WTiO4 (Pmn21, No. 31); LAK; density of electronic states g(E) within roughly 0.4 eV on either side of the Fermi level: 0.421 states/eV per atom
HfSSe (Cm); rVV10; average volume per atom: 24.3 Å³ per atom
rubidium bromide (RbBr) (Pm-3m, No. 221), -2% biaxial strain in the (001) plane; PBEsol+D3(BJ); average volume per atom: 30.6 Å³ per atom; vs expt.: unstrained RbBr (Fm-3m): volume 40.65 Å³/atom (diffraction)
beta′-AuZn, +2% biaxial strain in the (001) plane; PET-MAD-S 1.6 (machine-learned potential); average volume per atom: 15.7 Å³ per atom; vs expt.: unstrained AuZn (Pm-3m): volume 15.58 Å³/atom (diffraction)
NiAg3 (P4/mmm), -1.5% uniaxial strain along [110]; WC; avg. Fermi velocity vF: 5.393 10⁵ m/s
YSc2InN4 (I-4m2, No. 119), +2.4% biaxial strain in the (110) plane; HSEsol; calculated Eg^dir: 1.510 eV
K4Cl3Br (R-3m), +3% biaxial strain in the (0001) plane, other dimensions held; DFT (PBEsol); static εr: 6.1
Mg2Tb3Nd5Ni2 (F-43m); DFT (PBE); a-axis lattice constant: 13.88 Å
Ru2Cl3Br3 (Pm, No. 6), +1% biaxial strain in the (001) plane, other dimensions held; PBE+D3(BJ); strain energy Es: 1.144 meV atom⁻¹; avg. in-plane stress (+ = tension): 0.595 GPa
Fe3Co3Ga2C (P4mm, No. 99), -0.5% biaxial strain in the (001) plane; PET-OMat-S (machine-learned potential); strain energy Es: 0.430 meV atom⁻¹; avg. in-plane stress (+ = tension): -1.231 GPa
Sn2Si3Ge5 (Imm2, No. 44); DFT-LDA; formation energy per atom: 0.05 eV/atom
SnReS3Se (P3m1, No. 156), -1.2% uniaxial strain along [0001]; PBE+D3(BJ); density of electronic states g(E) within roughly 0.2 eV on either side of the Fermi level: 0.478 states/eV per atom; strain energy Es: 0.574 meV atom⁻¹; axial stress under uniaxial loading (tensile positive): -0.548 GPa